* Sc2PdSi2 (space group C2/m): PBEsol atomic volume 16.9 Å3/atom
* GeSi5 (space group P-3m1): r2SCAN atomic volume 20.5 Å3/atom
* UBi2O6 (space group P-3m1), +1% biaxial strain in the (0001) plane: r2SCAN atomic volume 14.0 Å3/atom
* HfMnRhGe (space group F-43m): PET-OMat-S+D3(BJ) (machine-learned potential) atomic volume 14.2 Å3/atom
* Hf5Ir4Co (space group P4/mmm): PBEsol (remark: not the ground state) atomic volume 16.8 Å3/atom
* nevskite (BiSe) (space group P-3m1): SevenNet-l3i5+D3(BJ) (machine-learned potential) atomic volume 29.2 Å3/atom [experiment: BiSe (Fm-3m): volume 26.87 Å³/atom (diffraction)]
* CsNaTlBi (space group R3m): PBEsol atomic volume 39.2 Å3/atom
* Ru3Ni (space group Pmm2): r2SCAN atomic volume 12.9 Å3/atom
* Na2PuCl6 (space group C2/m): HSE06 atomic volume 32.1 Å3/atom
* LiS (space group P63/mmc): PET-OMat-S (machine-learned potential) atomic volume 16.4 Å3/atom
* YLuAl2O6 (space group P4/mmm): OFR2 atomic volume 9.8 Å3/atom
* CoPd (space group Pmma), at 20 GPa: PBEsol atomic volume 11.8 Å3/atom
* NaRuFeP2 (space group I-4m2): PBEsol atomic volume 14.3 Å3/atom
* Cu4Zn5 (space group I4/mmm): PBEsol atomic volume 12.5 Å3/atom
* Fe9Mo3Co2 (space group Amm2), at 5 GPa: PBEsol atomic volume 11.5 Å3/atom
* Ti6Zn2C (space group Fm-3m): MACE-MPA-0 (machine-learned potential) atomic volume 15.0 Å3/atom